Simulation summary

With PET-OMAD-S (machine-learned potential), we obtain for AuCd-type MoIr a shear modulus (Hill average) of 159.8 GPa, a Young's modulus (Hill average) of 408.3 GPa, a Poisson's ratio (Hill average) of 0.278, a longitudinal speed of sound in a polycrystal of 5.615 km/s, a transverse speed of sound in a polycrystal of 3.114 km/s and an elastic Debye temperature of 423.3 K.
Calculations on ScYAl<sub>2</sub>N<sub>4</sub> (scandium yttrium aluminum nitride) (R3m) with PBEsol yield a shear modulus (Hill average) of 138.2 GPa, a Young's modulus (Hill average) of 340.8 GPa, an elastic constant C11 of 398.0 GPa, an elastic constant C12 of 132.3 GPa and an elastic constant C13 of 93.37 GPa.
With SevenNet-0 (machine-learned potential), we obtain for chalcopyrite Ga<sub>0.5</sub>Al<sub>0.5</sub>As (I-42d) a shear modulus (Hill average) of 30.04 GPa, a Young's modulus (Hill average) of 77.69 GPa, an elastic constant C11 of 92.03 GPa, an elastic constant C12 of 47.56 GPa, an elastic constant C13 of 47.85 GPa and an elastic constant C33 of 92.09 GPa.
With PBEsol, we obtain for Pb<sub>2</sub>SnS<sub>2</sub>Se (P-3m1) a shear modulus (Hill average) of 32.28 GPa, a Young's modulus (Hill average) of 81.61 GPa, an elastic constant C11 of 98.62 GPa, an elastic constant C12 of 29.66 GPa, an elastic constant C13 of 44.87 GPa and an elastic constant C33 of 83.04 GPa.
Calculations on ordered Cs<sub>0.5</sub>Rb<sub>0.5</sub>Br (P4/mmm) with PET-OMAD-S (machine-learned potential) yield a shear modulus (Hill average) of 6.05 GPa, a Young's modulus (Hill average) of 15.51 GPa, a highest zone-centre vibration of the computed cell of 88.70 cm⁻¹, an energy of mixing from RbBr and CsBr in the Fm-3m structure of 8.922 meV/atom, a Poisson's ratio (Hill average) of 0.282 and a longitudinal speed of sound in a polycrystal of 2.353 km/s.
With PBEsol, we obtain for CuAu-ordered In<sub>0.5</sub>Ga<sub>0.5</sub>Sb a shear modulus (Hill average) of 24.24 GPa, a Young's modulus (Hill average) of 61.99 GPa, a highest zone-centre vibration of the computed cell of 201.8 cm⁻¹, an energy of mixing from GaSb and InSb in the F-43m structure of 15.30 meV/atom, a Poisson's ratio (Hill average) of 0.279 and a longitudinal speed of sound in a polycrystal of 3.745 km/s.
With PET-OMAD-S (machine-learned potential), we obtain for PdAuSnSb (palladium gold tin antimonide) (P3m1) a shear modulus (Hill average) of 26.87 GPa, a Young's modulus (Hill average) of 73.90 GPa, an elastic constant C11 of 123.7 GPa, an elastic constant C12 of 85.42 GPa, an elastic constant C13 of 76.25 GPa and an elastic constant C33 of 170.0 GPa.
When CsCaF3 (Pm-3m) is measured, the shear modulus is 30.6 GPa (Voigt average of measured elastic constants), the C11 is 102 GPa, the C12 is 25.3 GPa and the C44 is 25.5 GPa. With PET-OMAD-S (machine-learned potential), we obtain for cubic perovskite CsCaF3 (Pm-3m) a shear modulus (Hill average) of 29.90 GPa, a Young's modulus (Hill average) of 75.41 GPa, an elastic constant C11 of 106.1 GPa, an elastic constant C12 of 25.88 GPa, an elastic constant C44 of 24.51 GPa and a Poisson's ratio (Hill average) of 0.261.